Computed values

compound & space group & case & theory & remark & result & measured \\
\hline
orthorhombic magnesium tantalate & Pbcn, #60 & - & r2SCAN & - & density 7.72 g/cm³; energy above competing phases 48 meV/atom; cohesive energy 6.92 eV/atom & - \\
trigonal Bi₂₀Se₃ & P3̄m1, #164 & - & r²SCAN+D4 & - & calculated band gap 0.0 eV & - \\
Bi2GaTiVO9 & Cm & (010) surface & HSE06, as a correction to r²SCAN+rVV10 & - & ionisation energy by HSE06 10.18 eV; electron affinity by HSE06 at the most stable face 7.39 eV & - \\
cubic Sr₂FeTiO₆ & Fm3̄m, #225 & - & r2SCAN & - & density 5.37 g/cm³; energy above competing phases 38 meV/atom; cohesive energy 5.83 eV/atom; states at Fermi level 0.13 per eV per atom & - \\
triclinic InSe₃ & P1, #1 & - & r²SCAN+rVV10 & - & calculated band gap 0.9 eV & - \\
cubic MgHg₃Se₄ & P4̄3m, #215 & - & HSE06 & - & calculated band gap 0.8 eV & - \\
monoclinic Ca₂MnTiO₆ & P2₁/c, #14 & - & r2SCAN & - & formation energy -3.0 eV per atom & - \\
rhombohedral ScInO₃ & R3̄, #148 & - & HSE06 & - & calculated band gap 4.9 eV & - \\
Pt3Pb2 & Pnma & - & r2SCAN & - & density 16.48 g/cm³; energy above competing phases 101 meV/atom; cohesive energy 4.68 eV/atom; states at Fermi level 0.35 per eV per atom & - \\
Ga2AlS4 & P-3m1 & - & G0W0@r²SCAN & - & calculated band gap by G0W0 3.05 eV & - \\
triclinic Ca₁₆La₇BeSb₈O₄₈ & P1, #1 & - & r²SCANh & the magnetic order is undecided & largest atomic moment 0.69 μB; magnetisation 0.01 T & - \\
orthorhombic nickel chromate & Cmcm, #63 & - & r²SCAN+rVV10 & - & largest atomic moment 1.56 μB; magnetisation 0.00 T; lead of parallel spins over the best other order -16 meV per magnetic atom & - \\
Ag31CuS16 & Amm2 & - & HSEsol & - & volume 20 Å³ per atom & - \\
tetragonal MgRh₂Bi & P4/nmm, #129 & - & PBEsol & - & bulk modulus 55 GPa & - \\
triclinic Hf₂Ta₄Rh₅Ir₂Sb₇ & P1, #1 & (010)-oriented surface & r2SCAN & - & surface energy 1.6 J/m² & - \\
KPaHf2N4 & R3m & - & r2SCAN & - & bulk modulus 147 GPa & - \\
trigonal ReSiP & P3m1, #156 & - & r²SCANh & - & net magnetic moment 0.0 μB per atom & - \\
Pt2Au2Cd & R-3m & - & r2SCAN & - & volume 17 Å³ per atom & - \\
tetragonal MgGeTeO₆ & P4₂nm, #102 & - & DD-r²SCANH with spin-orbit coupling & - & excess of the least direct gap over the band gap by DD-r2SCANH 0.00 eV & - \\
triclinic NaTa₇Nb₂C₉ & P1, #1 & - & r2SCAN & - & bulk modulus 250 GPa & - \\
tetragonal Ga₄AlN₅ & I4̄m2, #119 & - & r²SCAN+rVV10 & - & shear modulus 116 GPa; Young's modulus 291 GPa & - \\
hexagonal HoHI₂ & P6₃/mmc, #194 & - & r²SCAN+rVV10 & - & density 6.69 g/cm³; energy above competing phases -63 meV/atom & - \\
monoclinic CaLa₂ZrO₆ & P2₁/c, #14 & - & r2SCAN & - & density 5.75 g/cm³; energy above competing phases -1 meV/atom; cohesive energy 6.92 eV/atom & - \\
MgSb2O6 & P-31m & - & r2SCAN & - & shear modulus 70 GPa; Young's modulus 179 GPa & - \\
monoclinic ScZrTa₂C₄ & P2/m, #10 & - & r2SCAN & - & density 9.58 g/cm³; energy above competing phases -8 meV/atom; cohesive energy 7.87 eV/atom; states at Fermi level 0.19 per eV per atom & - \\
trigonal antimony & P3̄m1, #164 & - & r²SCAN+D4 & - & volume 35 Å³ per atom & Sb (R-3m): volume = 29.99 Å³/atom (78 K, diffraction) \\
RbSc13Ti6S32 & P-1 & - & r²SCAN+rVV10 & - & elongation of the equilibrium shape 1.03; flatness of the equilibrium shape 3.15; share of the equilibrium shape on its main form of face 61 %; mean surface energy of the equilibrium shape 0.38 J/m²; formation energy of a 5 nm particle -1.830 eV per atom; sphericity of the equilibrium shape 0.71 & - \\
triclinic Mg₁₁InSe₄S₈ & P1, #1 & - & r²SCANh & - & volume 24 Å³ per atom & - \\
orthorhombic WIr & Pmma, #51 & - & r2SCAN & - & shear modulus 177 GPa; Young's modulus 454 GPa & - \\
magnesium oxide & - & (100)-oriented surface & r2SCAN & - & surface energy 1.1 J/m² & surface energy = 1.2 J/m² (NaCl structure, (100) face, cleavage) \\
In4ZrSe2S6 & R3m & - & r²SCAN+rVV10 & - & bulk modulus 54 GPa & - \\
rhombohedral MnFe₃Co₄ & R3̄m, #166 & - & r2SCAN & - & density 8.27 g/cm³; energy above competing phases -3 meV/atom; cohesive energy 4.75 eV/atom; states at Fermi level 0.17 per eV per atom & - \\